Computed values

Formula & Symmetry & System & Functional & Electron affinity [eV] & experiment \\
\hline
wurtzite GaSb(10-10) slab & - & 11.2-Å-thick slab & r2SCAN meta-GGA & 4.0 & GaSb (zincblende, F-43m): electron affinity 4.03 eV (300 K) \\
rhombohedral sodium lanthanum oxide (NaLaO2) & R-3m & (11-20) face, 5.5-Å-thick slab & DFT (PBEsol) & 1.5 & - \\
wurtzite InSb(11-20) slab & - & 11.4-Å-thick slab & HSE06 hybrid DFT & 3.6 & InSb (F-43m): electron affinity 4.59 eV \\
cubic C(1 1 0) slab & Fd-3m & d_slab = 8.8 Å, hydrogen termination & HSE06@PBE & 0.8 & - \\
AlBN2 & P3m1 & (11-20) surface, 8.6 Å film & HSE06 hybrid DFT & 2.1 & - \\
rock-salt BaSe(1 1 0) slab & Fm-3m & 11.6-Å-thick slab & DFT (PBE) & 2.3 & BaSe (cubic, Fm-3m): electron affinity 0.95 eV (298 K) \\
1T-HfSe2 & P-3m1 & 2D form, 3-layer stack & HSE06 hybrid DFT & 4.9 & - \\
rhombohedral ordered Mg0.4Cd0.2Zn0.4S(11-20) slab & R3m & 5.9-Å-thick slab & DFT (PBE) & 3.4 & - \\